Pb5SnTe6 (space group C2/m), (010) surface, 20.4 Å film
functional: WC
electron affinity: 3.91 eV

enargite-type copper selenophosphate
functional: DFT-HSE06
calculated widest gap near the Fermi level: 1.071 eV
calculated gap between filled and empty levels: 1.071 eV
experiment: band gap = 1.35 eV (optical band gap)

MgTiIrGa (space group F-43m), Ta substituting for Ti, 1 in 16
functional: AM05
remark: doubtful: it includes the strain energy of another functional's geometry
substitution energy: 1.54 eV

In₂AlP₂As (space group No. 8), neutral P vacancy defect (site 3 of 4), 36-atom cell, μ_i = μ_i(pure element)
functional: revTPSS
remark: doubtful: it includes the strain energy of another functional's geometry
defect formation energy: 2.41 eV

TiS₂ (titanium disulfide), isolated sheet
functional: DFT-r2SCAN
lattice constant a: 3.424 Å
height between the outermost atoms: 2.806 Å

YRh₂Sn (space group No. 194)
functional: AM05
density of states within about 0.2 eV of the Fermi level: 0.747 states/eV per atom

PdCr₂Te₄ (space group No. 141), neutral Te antisite on the Cr site, 28-atom supercell
functional: DFT-PBEsol
density of states within about 0.4 eV of the Fermi level: 0.469 states/eV per atom
spin polarisation near the Fermi level: 22.71 %
net spin moment of the cell: 17.54 μB
largest spin moment on one atom: 2.789 μB

Sr₂FeO₃F (space group No. 107), neutral O vacancy defect (next to 1 Fe), 28-atom supercell
functional: r2SCAN+rVV10
net spin moment of the cell: 0.000 μB
largest spin moment on one atom: 3.794 μB

ordered TiS₀.₅Te₁.₅ (space group No. 6)
functional: rVV10
calculated band gap: 0.00 eV

ScHfZn2 (space group P4/mmm), (110) surface, 6.9 Å film
functional: DFT-PBEsol
surface energy: 1.66 J/m2

Zr2VAuN (space group P4/mmm)
functional: DFT-HSE06
density of states within about 0.4 eV of the Fermi level: 0.460 states/eV per atom
shear modulus (Hill average): 93.06 GPa
Young's modulus (Hill average): 239.7 GPa
elastic constant C11: 340.6 GPa
elastic constant C12: 86.07 GPa
elastic constant C13: 109.7 GPa

Rb3AuI2 (space group I4/mmm)
functional: DFT-PBEsol
elastic Debye temperature: 102.3 K

RbKBi₂O₄ (space group No. 5), (100)-oriented surface, thickness t = 6.5 Å
functional: DFT-r2SCAN
ionization energy: 4.98 eV

ZnSe (zinc selenide) (space group No. 5)
functional: PET-OMat-S+D3(BJ) (machine-learned potential)
volume: 20.4 Å³/atom
experiment: ZnSe (F-43m): volume = 22.55 Å³/atom (diffraction)

Rb₂PdF₂Cl₂ (space group No. 25), neutral Cl vacancy defect, 28-atom cell, μ_i = μ_i(pure element)
functional: DFT-r2SCAN
defect formation energy: 2.54 eV

ScVO₃ (space group No. 148), (11-20)-oriented surface, thickness t = 10.3 Å
functional: DFT-PBEsol
density of states within about 0.2 eV of the Fermi level: 0.491 states/eV per atom
spin polarisation near the Fermi level: 99.54 %
largest spin moment on one atom: 1.683 μB

VMo, (001)-oriented slab, film thickness ~12 Å, {100}-oriented with respect to the parent cubic axes, W in place of the outermost Mo
functional: DFT-HSE06
density of states within about 0.2 eV of the Fermi level: 0.943 states/eV per atom

SnC (space group C2/m)
functional: DFT-PBEsol
volume: 16.4 Å³/atom

K₂LiGaAs₂ (space group No. 64), substitutional Zn impurity at the Ga site, 1 out of 4
functional: DFT-PBEsol
remark: doubtful
net spin moment of the cell: 0.302 μB
largest spin moment on one atom: 0.025 μB

TiMn₂Pt₃ (space group No. 65), (010)-oriented surface, thickness t = 17.7 Å
functional: DFT (LDA)
remark: not the ground state
density of states within about 0.2 eV of the Fermi level: 0.758 states/eV per atom
spin polarisation near the Fermi level: -31.92 %
largest spin moment on one atom: 4.241 μB

InAl3P3Sb (space group R3m), (11-20) surface, 8.1 Å film
functional: DFT (LDA)
electron affinity: 4.37 eV

CsSrSbBr6 (space group P312)
functional: DFT-r2SCAN
mean electron mass: 1.20 m_e

YLuSc₂In₂O (space group No. 63)
functional: SevenNet-0 (machine-learned potential)
energy of formation: -1.21 eV/atom

Y₄AsSe₃ (space group No. 65), substitutional Te impurity at the Se site (site 1 of 2), 1 out of 12
functional: DFT-PBEsol
substitution energy: 1.04 eV